First-principles data

formula; space group; case; method; result; experimental value
L12 CoPt3; -; +2.4% shear strain between [110] and [001]; DFT (PBEsol); calculated band gap 0.0 eV; -
InGa6P5As2; R3m; -0.75% uniaxial strain along [11-20]; DFT (PBEsol); calculated minimum direct band gap 0.351 eV; -
silica; C2; +0.75% uniaxial strain along [100]; Tersoff (force field); atomic volume 19 Å^3/atom; unstrained SiO2 (P3221): volume = 12.54 Å³/atom (diffraction)
Sr2ZnPbS4; P2/m; -; rev-vdW-DF2; orientationally averaged effective hole mass (harmonic average) 0.678 m_0; -
TiSi2C3; P3m1; -; DFT-LDA; calculated band gap 1.2 eV; -
vacancy-ordered layered perovskite cesium bismuth bromide; -; +1.5% biaxial strain in the (0001) plane; r2SCAN meta-GGA; atomic volume 40 Å^3/atom; unstrained Cs3Bi2Br9 (P-3m1): volume = 38.79 Å³/atom (diffraction)
Sn3ZnSeTe3; Amm2; -; DFT (PBEsol); "arithmetic mean of the Voigt and Reuss shear moduli 18.99 GPa; aggregate Young's modulus Y (VRH) 48.23 GPa; highest Γ-point phonon frequency of the simulation cell 156.2 cm-1; VRH Poisson's ratio 0.270; polycrystalline longitudinal elastic wave velocity v_l 3.100 km/s; v_t (polycrystal) 1.740 km/s"; -
CsHF; C2/m; -0.75% uniaxial strain along [100]; DFT (PBEsol); "lowest ω_opt(Γ) (< 0 if imaginary) 35.47 cm-1; mean electronic dielectric constant ε_∞ 2.199; directionally averaged long-wavelength refractive index 1.483"; -